tetragonal HfZrPb2O6 in P4/mmm | AM05 | calculated lowest direct band-gap energy E_dir: 2.398 eV
monoclinic PbSbS2Br in C2/m, uniaxial [100] strain of +1% | r²SCAN+rVV10 | calculated lowest direct band-gap energy E_dir: 1.640 eV
anti-NiAs-type NbN | PBEsol | lattice parameter along the a axis: 2.957 Å | c: 5.506 Å | density: 8.515 g/cm³ | average nearest-neighbor distance ⟨dNN⟩: 2.193 Å; vs expt.: a = 2.968, c = 5.548 Å (hexagonal); NbN (phase not stated): density = 8.4 g/cm³ (298 K)
CdS in P63mc, on the lattice of CdSe | LDA (remark: without LO-TO splitting) | highest phonon wavenumber at q = 0 (without LO–TO splitting): 253 cm⁻¹; vs expt.: CdS (F-43m): highest zone-centre phonon = 246 cm⁻¹ (film, 4.1 nm, 100 K, in situ resonant Raman)
BAlN2 in P-4m2 | PBE | V/N: 8.2 A^3/atom
monoclinic Sn5O6 in P2_1/c, uniaxial [001] strain of +3.6% | GLLB-SC | electron effective mass m*: 0.65 m_0
open-framework Si (Si24) | GFN1-xTB (tight binding) | calculated lowest direct band-gap energy E_dir: 0.541 eV; vs expt.: smallest direct gap = 1.39 eV (powder, optical absorption edge)
cubic TiHfLaNaO6 in F-43m | LAK | electron effective mass m*: 0.71 m_0
monoclinic HfGeSi4O12 in C2 | PBEsol | Hf-site bond length averaged over the 4 nearest neighbours: 1.929 Å
TaNbCN in P-6 | PBE | formation energy from the elements: -0.71 eV/atom
cristobalite-type GeO2 in P4_12_12 | PW91 | relative energy E_rel (reference: C2/c structure): -30.86 meV atom⁻¹
Sc2InGaO6 in Cm | MACE-MPA-0 (machine-learned potential) (remark: without LO-TO splitting) | highest phonon wavenumber at q = 0 (without LO–TO splitting): 664 cm⁻¹